monoclinic GaIn7Se8 in Cm, 2D form, 1 layer; r2SCAN+D3(BJ)-ATM; E_f -0.6 eV atom⁻¹
NbPd7 in I4/mmm, (100) surface, 3.9 Å film; r2SCAN meta-GGA; calculated band-gap energy 0.0 eV
Ti3Co4Ni2Al3 in P4mm, neutral Ti-on-Ni antisite (13-fold site), 48-atom cell, from the pure elements; r2SCAN meta-GGA (remark: doubtful); ΔEf 1.4 eV
Lu2ZnO4 in C2/m, neutral O vacancy (site 3 of 4), 28-atom cell; HISS; calculated largest Eg near the Fermi energy 3.457 eV; calculated E_LUMO − E_HOMO 3.457 eV
cubic FeAgCs2Cl6(110) surface in Fm-3m, 14.3 Å film; HSE06 hybrid DFT (remark: not the ground state); calculated band-gap energy 2.2 eV; vs experiment: bulk FeAgCs2Cl6 (cubic double perovskite, Fm-3m): band gap 1.6 eV (UV-Vis diffuse reflectance)
PdLa3, (100)-cut slab, about 7 Å thick; r2SCAN meta-GGA; average DOS within approximately ±0.2 eV of the Fermi level 1.240 states/eV per atom
monoclinic Al2Ga5In3P6As4 in C2; HSE06 hybrid DFT; volume 23 Å³ per atom
D03 GaFe3 in Fm-3m; DFT-LDA; maximum site-projected spin moment 2.454 μB; vs experiment: ordered moment 2.5 μB (for Fe)
TiTa2NbC4 in P4mm, Mo substituting for Ta (site 1 of 2), 1 in 8; SevenNet-l3i5 (machine-learned potential); energy of substitution 1.5 eV
orthorhombic BiLiCs2 in Cmcm, arsenic dopant on a bismuth site, 1 in 8; r2SCAN meta-GGA; unit cell dimension a 11.82 Å; b lattice parameter 8.907 Å; cell length c 6.843 Å; avg. dopant–NN distance (2 neighbors) 2.507 Å; volumetric strain based on volume per atom -2.339 %
cubic MoW2Ta(110) surface in Fm-3m, 6.7 Å film; DFT (PBEsol); electron work function 4.8 eV
monoclinic AlAg2Mn2S6 in C2/m; r2SCAN meta-GGA; net magnetization 0.6 Bohr magnetons per atom
monoclinic Co4RhRu2 in Cm; DFT (PBEsol); net magnetization 0.8 Bohr magnetons per atom
delta-Al3FeSi2 in Pbcn, zinc dopant on an iron site, 1 in 4; WC; average DOS within approximately ±0.4 eV of the Fermi level 0.297 states/eV per atom
orthorhombic Au3Pd4(001) surface in Immm, 9.9 Å film; r2SCAN+D3(BJ)-ATM; average DOS within approximately ±0.2 eV of the Fermi level 1.032 states/eV per atom
MgCN2 in Pnma, O substituting for N (site 2 of 2), 1 in 16; DFT (PBEsol) (remark: doubtful); calculated largest Eg near the Fermi energy 1.714 eV
W3Mo2S7Se3 in Cm, sheet, 1 layer; HSE06+D3(BJ) (remark: doubtful); IP 5.8 eV
orthorhombic HgCd2Te3(100) surface in Imm2, 9.2 Å film; DFT (PBEsol); IP 5.1 eV
MgSc2SnO6 in R3; r2SCAN meta-GGA; unit cell dimension a 5.294 Å; cell length c 14.20 Å
Na2LiScCl6 in R3, Cd substituting for Na (site 2 of 2), 1 in 6; r2SCAN+rVV10; energy of substitution 3.4 eV
rhombohedral Zn3Cd5Se2Te6 in R3m, neutral cadmium vacancy (site 1 of 5), 48-atom cell; DFT (PBEsol) (remark: doubtful); total spin magnetic moment of the cell 0.150 μB; maximum site-projected spin moment 0.020 μB
Ti4BTe2 in I4/m, neutral Te vacancy, 28-atom cell; DFT (PBEsol); average DOS within approximately ±0.4 eV of the Fermi level 0.929 states/eV per atom
monoclinic Zn8SSe7 in Cm, neutral selenium vacancy (site 5 of 5), 32-atom cell, from the pure elements; DFT (PBEsol) (remark: doubtful: it relaxed to a cell whose proportions differ from the given one's by over 8%); ΔEf 3.5 eV
W in Pm-3n, Mg substituting for W (12-fold site), 1 in 32; r2SCAN meta-GGA; average DOS within approximately ±0.4 eV of the Fermi level 0.438 states/eV per atom